DFT results

When NaBiSTe (space group R3m) is calculated with WC (remark: doubtful), the hole effective mass (harmonic mean over directions) is 0.626 m_e. We ran AM05 on Sc3HfAg4 (space group I4/mmm) (I4/mmm configuration, 42% heteroatomic pairs) (remark: doubtful: it includes the strain energy of another functional's geometry) and found that its energy relative to the ordered P4/mmm structure is 3.379 meV per atom. We ran r2SCAN+D3(BJ) on C7H10O5 (space group P21) (at a pressure of 2 GPa) and found that its cell length a is 4.954 Å, its cell length c is 9.313 Å, its theoretical density is 1.685 g/cc, its average distance from each atom to its closest neighbor is 1.142 Å, its minimum distance from O to its nearest neighbors is 0.990 Å and its longest O bond length in the first coordination shell is 1.473 Å. We ran r2SCAN0 on MgPb3S2SeTe (space group I4mm) and found that its optical absorption threshold at 10 per micron is 2.829 eV, its power reflection coefficient at 589 nm is 31.06 %, its index of refraction at 589 nm is 3.518, its extinction coefficient k at 589 nm is 0.000, its index of refraction at 193 nm is 1.493 and its extinction coefficient k at 193 nm is 2.206. When ordered Hg0.6Zn0.4S (space group R3m) (ε_biax = +1% in the (11-20) plane) is calculated with MACE-MPA-0+D3(BJ) (machine-learned potential), the ΔE vs. the undeformed cell is 1.419 meV per atom and the average in-plane stress (σxx + σyy)/2 (tensile > 0) is 0.977 GPa. When C8H28F10N4O2Ti2 (space group P21/c) (at a pressure of 2.5 GPa) is calculated with DFT-PBEsol (remark: not the ground state; without LO-TO splitting), the highest Γ-point phonon frequency is 3361 cm^-1. We ran SevenNet-0 (machine-learned potential) on Hf6RhPb2 (space group P-62m) and found that its lowest zone-centre optic mode frequency (negative when imaginary) is 38.42 cm^-1. When Ba6AlSnSb (space group P-6) is calculated with PET-OMat-S (machine-learned potential), the ΔEf is -0.51 eV per atom. We ran DFT-HSE06 on Al4PAsBiSb (space group Pm) and found that its theoretical min. direct gap is 0.716 eV. We ran mBEEF on Mg2ScWO6 (space group R3) and found that its density of states N(E) averaged over approximately EF ± 0.2 eV is 0.713 states/eV per atom. When KNaLiAg3P2 (space group R3m) is calculated with vdW-DF-cx, the cell volume per atom is 21.7 Å³/atom. When InB3NP3 (space group Pm) is calculated with DFT-r2SCAN, the theoretical band gap is 0.00 eV. We ran DFT-r2SCAN on K2LaReN4 (space group I-4) and found that its cell volume per atom is 20.1 Å³/atom. When C2HgN2Se2 (space group P21/c) (uniaxial strain ∥ [010]: -3%, transverse dimensions constant) is calculated with PET-OMAD-S+D3(BJ) (machine-learned potential), the ΔE vs. the undeformed cell is 1.530 meV per atom and the axial stress under uniaxial loading (tensile positive) is -0.919 GPa. When Y2V2O7 (space group Fd-3m) (at a pressure of 6 GPa) is calculated with DFT-HSE06, the magnetic moment per atom is 0.18 μB/atom. We ran DFT-PBEsol on Cd2Zn4S5Te (space group P3) and found that its theoretical min. direct gap is 1.531 eV. We ran DFT-HSE06 on Ni12AlAgCu2 (space group P-1) (ε_biax = -1.5% in the (010) plane) and found that its density of states N(E) averaged over approximately EF ± 0.4 eV is 0.290 states/eV per atom, its spin polarization ratio near the Fermi energy is -27.81 % and its largest local magnetic moment (spin contribution) is 0.976 μ_B. We ran PET-MAD-S 1.6 (machine-learned potential) on C13P2 (space group R-3m) and found that its C44 is 214.5 GPa, its Poisson's ratio (Hill) is 0.184, its polycrystalline longitudinal sound velocity is 14.69 km s⁻¹, its isotropic aggregate VS is 9.140 km s⁻¹ and its θD from the mean sound velocity is 1562 K. When Sc2RuIr (space group Fm-3m) is calculated with DFT-HSE06, the C44 is 75.99 GPa, the Poisson's ratio (Hill) is 0.283, the polycrystalline longitudinal sound velocity is 5.406 km s⁻¹, the isotropic aggregate VS is 2.973 km s⁻¹ and the θD from the mean sound velocity is 389.1 K. We ran DFT-PBEsol on ordered Cs0.5K0.5CaAs (space group P4mm) and found that its electron band mass is 0.23 m_e. We ran DFT-HSE06 on InGa3PAs3 (space group Pmm2) (remark: doubtful: it includes the strain energy of another functional's geometry) and found that its ΔEf is -0.43 eV per atom. We ran DFT-r2SCAN on simple cubic Bi and found that its theoretical density is 10.05 g/cc, its average distance from each atom to its closest neighbor is 3.256 Å, its cell length a is 3.256 Å and its average of the 6 shortest interatomic distances from the Bi site is 3.256 Å. When Bi (rhombohedral, R-3m) is measured, the density is 9.8 g/cm³ (298 K). When C10H18 (space group P21/c) (at a pressure of 2 GPa) is calculated with HSE06+D3, the longest H bond length in the first coordination shell is 1.099 Å and the volume strain εV is -12.01 %. When ZnWO4 (space group P-1) is calculated with DFT-PBEsol (remark: doubtful: it relaxed to a cell whose proportions differ from the given one's by over 8%), the cell volume per atom is 11.0 Å³/atom. Experiment gives ZnWO4 (P2/c) a volume of 11.07 Å³/atom (293 K, diffraction).